CrNb5 in P4/mmm; PBEsol; mean atomic volume: 16 A^3/atom
Pt2CuPbO6 in Cmmm; LDA (remark: doubtful); mean atomic volume: 12 A^3/atom
AlGaSe2Te in R3m, at 8 GPa; r2SCAN+D3(BJ); mean atomic volume: 20 A^3/atom
Bi2Ge3O9 in P6_3/m, -3.6% biaxial strain in the (11-20) plane; r2SCAN+D3(BJ); mean atomic volume: 14 A^3/atom [measured: unstrained Bi2Ge3O9 (P63/m): volume 14.86 Å³/atom (diffraction)]
Cr8Nb in I4/mmm; r2SCAN; mean atomic volume: 12 A^3/atom
Cd2Pb3S4Se in R3m; PBEsol; mean atomic volume: 24 A^3/atom
N in Cmcm; HSE06+D3; mean atomic volume: 21 A^3/atom
HgZn3S4 in Pmm2; PET-OMat-S (machine-learned potential); mean atomic volume: 22 A^3/atom
Sn6TeSe in Pmm2, +1.6% biaxial strain in the (010) plane; PBEsol; mean atomic volume: 28 A^3/atom
Mo9TiZr2 in Immm; r2SCAN; mean atomic volume: 16 A^3/atom
MnCu2Sb in Fm-3m; PET-OMat-S (machine-learned potential); mean atomic volume: 16 A^3/atom
gamma-Nb5Si3; r2SCAN; mean atomic volume: 16 A^3/atom [measured: Nb5Si3 (I4/mcm): volume 15.91 Å³/atom (diffraction)]